{"formula": "DyAg2In", "sg": "Fm-3m", "xc": "r²SCAN", "remark": "4f levels left out", "theoretical energy gap [eV]": 0.00}
{"formula": "Hf4Ir7Si6", "sg": "No. 229", "xc": "GGA-PBE", "theoretical energy gap [eV]": 0.00}
{"formula": "SrGeOSe2", "sg": "No. 19", "xc": "HSE06+D3", "theoretical energy gap [eV]": 3.42, "observed": "band gap = 3.16 eV (UV-vis diffuse reflectance)"}
{"formula": "SrHfO3", "sg": "No. 167", "case": "start: r²SCAN", "xc": "GW (G₀W₀@r2SCAN)", "theoretical energy gap [eV]": 6.42, "observed": "SrHfO3 (cubic perovskite, Pm-3m): band gap = 6.1 eV"}
{"formula": "defect chalcopyrite CdAl2S4", "sg": "No. 82", "xc": "DD-RSH-CAM with spin-orbit coupling", "theoretical energy gap [eV]": 4.82, "observed": "band gap = 4.2 eV (tetragonal, approximate)"}
{"formula": "KBiTi2O6", "sg": "No. 51", "xc": "HSE", "theoretical energy gap [eV]": 4.32, "observed": "K0.5Bi0.5TiO3 (alloy, P4mm): optical gap = 3.01 eV (ceramic, direct, UV-visible)"}
{"formula": "CsTaTe3", "sg": "No. 194", "xc": "HSE", "theoretical energy gap [eV]": 0.00}
{"formula": "PON", "sg": "No. 119", "xc": "HSE", "theoretical energy gap [eV]": 6.64}
{"formula": "LiAlSe2", "sg": "No. 26", "xc": "HSE", "theoretical energy gap [eV]": 3.31, "observed": "LiAlSe2 (Pna21): band gap = 3.6 eV (powder, optical band gap)"}
{"formula": "SrCaBiH", "sg": "No. 129", "xc": "HSE06 with spin-orbit coupling", "theoretical energy gap [eV]": 0.64}
{"formula": "Al2Te5", "sg": "No. 12", "xc": "HSE", "theoretical energy gap [eV]": 1.43}
{"formula": "Li6Ge2O7", "sg": "P-1", "xc": "HSE", "theoretical energy gap [eV]": 5.22}
{"formula": "Na2PbI4", "sg": "No. 65", "xc": "HSE", "theoretical energy gap [eV]": 3.57}
{"formula": "KCdAs", "sg": "No. 129", "xc": "HSE", "theoretical energy gap [eV]": 0.88}
{"formula": "KCuPdSe5", "sg": "No. 11", "xc": "DD-r2SCANH with spin-orbit coupling", "theoretical energy gap [eV]": 1.76}
{"formula": "Li2SrSiS4", "sg": "No. 121", "xc": "DD-r2SCANH with spin-orbit coupling", "theoretical energy gap [eV]": 4.58, "observed": "band gap = 3.94 eV (tetragonal)"}
{"formula": "K3CrSe3", "sg": "P63/mcm", "xc": "GGA-PBE", "theoretical energy gap [eV]": 1.12}
{"formula": "LaRu2As2", "sg": "No. 139", "xc": "BEEF-vdW", "theoretical energy gap [eV]": 0.00, "observed": "band gap = 0 eV (a metal, no gap)"}
{"formula": "ErCl3", "sg": "No. 63", "xc": "vdW-DF3-opt2", "remark": "4f levels left out", "theoretical energy gap [eV]": 3.49}
{"formula": "LiCr2F6", "sg": "No. 7", "xc": "r²SCAN", "theoretical energy gap [eV]": 0.35}
{"formula": "CuZn3", "sg": "R-3m", "xc": "r²SCAN", "theoretical energy gap [eV]": 0.00}
{"formula": "GdYSe2S", "sg": "No. 63", "xc": "r2SCAN+rVV10", "theoretical energy gap [eV]": 0.75}
{"formula": "Zr2WFe3", "sg": "No. 194", "xc": "GGA-PBE", "theoretical energy gap [eV]": 0.00}
{"formula": "BaNi3V2O8(OH)2", "sg": "No. 166", "xc": "HSE", "theoretical energy gap [eV]": 3.34}
{"formula": "RbTlS", "sg": "P63/mmc", "xc": "HSE", "theoretical energy gap [eV]": 2.25}
{"formula": "CsBiNb2O7", "sg": "Amm2", "xc": "HSE", "theoretical energy gap [eV]": 4.00}
{"formula": "CaGa2S4", "sg": "No. 82", "xc": "HSE", "theoretical energy gap [eV]": 4.14, "observed": "CaGa2S4 (orthorhombic, Fddd): band gap = 4.2 eV"}
{"formula": "Cs2BaCaCl6", "sg": "No. 225", "xc": "r2SCAN0", "theoretical energy gap [eV]": 7.40}
{"formula": "Bi4Se3S3", "sg": "No. 26", "xc": "HSE", "theoretical energy gap [eV]": 1.70}
{"formula": "MgAlF5", "sg": "No. 71", "xc": "HSE", "theoretical energy gap [eV]": 9.30}
{"formula": "AgBiPo2", "sg": "No. 62", "xc": "HSE", "theoretical energy gap [eV]": 0.13}
{"formula": "Sr2HgF6", "sg": "No. 164", "xc": "G0W0 with spin-orbit coupling", "theoretical energy gap [eV]": 5.37}